1. monoclinic NaSb (P2_1/c): r2SCAN+rVV10 volume 29.1 Å³ per atom [lab value: volume = 29.80 Å³/atom (diffraction)]
2. Sr2TiO3 (Immm): r2SCAN volume 15.3 Å³ per atom
3. β-KBiP2Se6: r2SCAN volume 28.4 Å³ per atom [lab value: volume = 27.13 Å³/atom (diffraction)]
4. tetragonal Nb7Bi (P4/nmm): r2SCAN volume 19.8 Å³ per atom
5. LiTlSe (P3m1): r2SCAN+rVV10 volume 25.3 Å³ per atom
6. rhombohedral TlNdSe2 (R-3m): r2SCAN+rVV10 volume 30.5 Å³ per atom
7. tetragonal LaTa2O6 (P4/mmm): r2SCAN volume 13.9 Å³ per atom
8. rhombohedral TlPbF3 (R3m): r2SCAN+rVV10 volume 20.2 Å³ per atom
9. cubic Al7Si (Fm-3m): r2SCAN volume 15.6 Å³ per atom
10. monoclinic Ca7LaPt2 (C2): r2SCAN volume 37.1 Å³ per atom
11. trigonal Mg2HfIr2Ag (P-3m1): r2SCAN volume 16.5 Å³ per atom
12. PbSb2O6-type strontium metaantimonate: HSE06 volume 14.5 Å³ per atom [lab value: volume = 14.35 Å³/atom (294 K, diffraction)]
13. RuRhIn2 (Fm-3m): r2SCAN+rVV10 volume 16.2 Å³ per atom
14. orthorhombic Ba2PtSi (Cmcm): r2SCAN volume 28.0 Å³ per atom
15. cubic LiAg2Zn (Fm-3m): r2SCAN volume 15.3 Å³ per atom
16. hexagonal InBi2 (P6/mmm): r2SCAN+rVV10 volume 30.5 Å³ per atom
17. orthorhombic Zr4AlN2 (Cmcm): r2SCAN volume 15.8 Å³ per atom
18. tetragonal K3Na3Bi2 (P-4m2): r2SCAN+rVV10 volume 31.9 Å³ per atom
19. trigonal Ge2Bi2Po3Te2 (P-3m1): r2SCAN+D4 volume 32.7 Å³ per atom
20. trigonal NaSrMg (P3m1): r2SCAN volume 36.4 Å³ per atom
21. monoclinic Ba6Sn2NBr (P2_1/c): r2SCAN volume 39.5 Å³ per atom
22. trigonal KMgAlP2 (P3m1): HSE06 volume 23.3 Å³ per atom
23. pyrochlore tungstic oxide: r2SCAN+U volume 16.8 Å³ per atom [lab value: WO3 (P21/c): volume = 13.24 Å³/atom (diffraction)]
24. cubic TiTaW2 (Fm-3m): r2SCAN volume 16.4 Å³ per atom
25. Na3Se4 (P-6m2): r2SCAN+rVV10 volume 26.8 Å³ per atom
26. Dy2FeB6 (Pmma): r2SCAN volume 10.3 Å³ per atom
27. V2Fe4GeSi (P4/mmm): r2SCAN volume 11.5 Å³ per atom
28. orthorhombic Fe3O5 (Ima2): r2SCAN volume 12.3 Å³ per atom
29. monoclinic Ca6SiBi2 (P2_1/c): r2SCAN volume 35.0 Å³ per atom
30. rhombohedral In3Se4 (R-3m): optB86b-vdW volume 25.4 Å³ per atom
31. tetragonal Pr4W8Si8C3 (P4/mmm): r2SCAN volume 16.9 Å³ per atom
32. trigonal Sc4MgB4ON2 (P3m1): r2SCAN volume 10.8 Å³ per atom